Simulation summary

Task: estimate the DFT (PBEsol) result for hexagonal PtLuAs (P6_3/mmc).
Answer: density of states within about 0.4 eV of the Fermi energy 0.289 states/eV per atom

Q: What does DFT (PBEsol) give for VTl2F4 (I4/mmm)?
A: The density of states within about 0.4 eV of the Fermi energy is 0.490 states/eV per atom and the spin polarisation near the Fermi level is 69.10 %.

Q: What does r2SCAN meta-GGA give for Sc2Ni4GaGe3 (P-4m2)?
A: The density of states within about 0.4 eV of the Fermi energy is 0.578 states/eV per atom.

Q: What does r2SCAN meta-GGA give for monoclinic Zr6N5O (C2/m)?
A: The density of states within about 0.4 eV of the Fermi energy is 0.345 states/eV per atom.

Q: What does r2SCAN meta-GGA give for rhombohedral Fe3MnSi4 (R3)?
A: The density of states within about 0.4 eV of the Fermi energy is 0.547 states/eV per atom, the spin polarisation near the Fermi level is -55.78 % and the largest local magnetic moment (spin contribution) is 2.291 Bohr magnetons.

Q: What does r2SCAN+rVV10 give for a neutral Co-on-Ni antisite defect (CoNi) in tetragonal NiCo2Ti (P4/mmm) (32-atom host supercell) (remark: doubtful)?
A: The density of states within about 0.4 eV of the Fermi energy is 0.578 states/eV per atom, the spin polarisation near the Fermi level is -84.14 %, the total magnetization of the cell is 15.33 Bohr magnetons and the largest local magnetic moment (spin contribution) is 1.374 Bohr magnetons.

Task: estimate the r2SCAN meta-GGA result for monoclinic Ni2PtPd3Fe3 (Cm).
Answer: density of states within about 0.4 eV of the Fermi energy 0.687 states/eV per atom, spin polarisation near the Fermi level -64.23 %, largest local magnetic moment (spin contribution) 3.353 Bohr magnetons and energy of mixing ΔE_mix (reference states: Fe3Pt4Ni2 and Fe3Pd4Ni2, both in space group C2/m) -0.324 meV/atom

Q: What does HSE06 hybrid DFT give for Mg replacing Nb (MgNb) in L21 AlRu2Nb (1 of 8 replaced)?
A: The density of states within about 0.4 eV of the Fermi energy is 0.317 states/eV per atom.

Q: What does r2SCAN+SOC give for a neutral vacant I site (VI) in monoclinic ordered Ba2SeI0.5Br0.5 (P2/m) (32-atom host supercell)?
A: The density of states within about 0.4 eV of the Fermi energy is 0.469 states/eV per atom.

Q: What does DFT-LDA give for Mg3Zn8Al (Cm)?
A: The density of states within about 0.4 eV of the Fermi energy is 0.284 states/eV per atom.

Task: estimate the r2SCAN+D3(BJ) result for B replacing Te (BTe) in trigonal PdTe2 (P-3m1) (1 of 18 replaced).
Answer: density of states within about 0.4 eV of the Fermi energy 0.439 states/eV per atom

Task: estimate the DFT-LDA result for Zn replacing Al (ZnAl) in orthorhombic AlAu (Pnma) (25% Zn substitution).
Answer: density of states within about 0.4 eV of the Fermi energy 0.234 states/eV per atom

Q: What does DFT-LDA give for a neutral vacant Mn site (VMn) in tetragonal NiMnCaP2 (I-4m2) (25-atom host supercell)?
A: The density of states within about 0.4 eV of the Fermi energy is 0.575 states/eV per atom.

Q: What does r2SCAN meta-GGA give for P replacing As (PAs) in orthorhombic InBaAs (Pnma) (25% P substitution)?
A: The density of states within about 0.4 eV of the Fermi energy is 0.186 states/eV per atom.

Q: What does r2SCAN meta-GGA give for Rh substituting for Ir in Sr2IrNi (R3m) (1 in 7)?
A: The density of states within about 0.4 eV of the Fermi energy is 1.141 states/eV per atom.

Q: What does optB88-vdW give for monoclinic ordered W0.875Mo0.125N (P2)?
A: The density of states within about 0.4 eV of the Fermi energy is 0.522 states/eV per atom.

Q: What does DFT (PBEsol) give for Mg replacing Ca (MgCa) (next to 8 Au, 4 Bi and 2 Ca) in hexagonal BiAu3Ca2 (P6/mmm) (25% Mg substitution) (remark: doubtful)?
A: The density of states within about 0.4 eV of the Fermi energy is 0.337 states/eV per atom.

Q: What does HSE06 hybrid DFT give for Ni?
A: The density of states within about 0.4 eV of the Fermi energy is 0.703 states/eV per atom, the spin polarisation near the Fermi level is -70.91 % and the largest local magnetic moment (spin contribution) is 0.968 Bohr magnetons.
In the lab, it shows an ordered moment of 0.62 μB (for Ni, neutron scattering).

Task: estimate the r2SCAN+rVV10 result for Ni substituting for Co in Rh7Co (Fm-3m) (1 in 4) (remark: not the ground state).
Answer: density of states within about 0.4 eV of the Fermi energy 1.130 states/eV per atom, spin polarisation near the Fermi level -6.92 %, total magnetization of the cell 15.39 Bohr magnetons and largest local magnetic moment (spin contribution) 2.338 Bohr magnetons

Task: estimate the r2SCAN+SOC result for a neutral Ca self-interstitial (Ca_i) in tetragonal Al2PdPtCa (P4/nmm) (30-atom host supercell).
Answer: density of states within about 0.4 eV of the Fermi energy 0.417 states/eV per atom

Task: estimate the r2SCAN+D3(BJ)+SOC result for Sn2Ge5 (P-1).
Answer: density of states within about 0.4 eV of the Fermi energy 0.057 states/eV per atom

Q: What does DFT (PBEsol) give for Nb replacing Ta (Nb_Ta) (site 3 of 3) in rhombohedral VTa6C7 (R-3m) (4.17% Nb substitution) (remark: doubtful: the cells may differ in a second way, such as a distortion that only some of them made, so their differences needn't come from the stated change)?
A: The density of states within about 0.4 eV of the Fermi energy is 0.347 states/eV per atom.

Task: estimate the DFT-LDA result for tetragonal NiTiZrHf (I4/mmm).
Answer: density of states within about 0.4 eV of the Fermi energy 1.096 states/eV per atom

Q: What does r2SCAN meta-GGA give for Ge replacing Al (GeAl) (11-fold site) in δ-Al3Pd2 (P-3m1) (1 of 27 replaced)?
A: The density of states within about 0.4 eV of the Fermi energy is 0.224 states/eV per atom.

Q: What does rev-vdW-DF2 give for Mg substituting for V in VIr3 (Pm-3m) (1 in 8)?
A: The density of states within about 0.4 eV of the Fermi energy is 0.651 states/eV per atom.

Q: What does MS-B86bl give for Pd replacing Ir (PdIr) in cubic InIrY4 (F-43m) (1 of 4 replaced)?
A: The density of states within about 0.4 eV of the Fermi energy is 0.844 states/eV per atom.

Q: What does DFT (PBEsol) give for a neutral vacant Ga site (VGa) (site 3 of 3) in tetragonal Ga4Zn3Sr2Si (P-4m2) (30-atom host supercell)?
A: The density of states within about 0.4 eV of the Fermi energy is 0.333 states/eV per atom.

Q: What does TM give for tetragonal SnInLa14 (P4/mmm)?
A: The density of states within about 0.4 eV of the Fermi energy is 1.368 states/eV per atom.

Task: estimate the DFT (PBEsol) result for Li substituting for Pd in CaYRhPd (F-43m) (1 in 8).
Answer: density of states within about 0.4 eV of the Fermi energy 0.454 states/eV per atom

Task: estimate the vdW-DF2 result for alpha-Co (P6_3/mmc).
Answer: density of states within about 0.4 eV of the Fermi energy 1.137 states/eV per atom, spin polarisation near the Fermi level -31.07 % and largest local magnetic moment (spin contribution) 1.542 Bohr magnetons
Experimentally, Co (P63/mmc) has an ordered moment of 1.72 μB (for Co, 0 K, neutron diffraction).

Q: What does MS-B86bl give for cubic InCu4Dy (F-43m)?
A: The density of states within about 0.4 eV of the Fermi energy is 0.899 states/eV per atom, the spin polarisation near the Fermi level is -74.40 % and the largest local magnetic moment (spin contribution) is 4.649 Bohr magnetons.

Task: estimate the HSE12s result for Zn replacing Ni (ZnNi) (site 2 of 3) in orthorhombic Ni3PtFe3Mn (Imm2) (16.7% Zn substitution).
Answer: density of states within about 0.4 eV of the Fermi energy 0.297 states/eV per atom, spin polarisation near the Fermi level -25.48 %, total magnetization of the cell 32.06 Bohr magnetons and largest local magnetic moment (spin contribution) 4.032 Bohr magnetons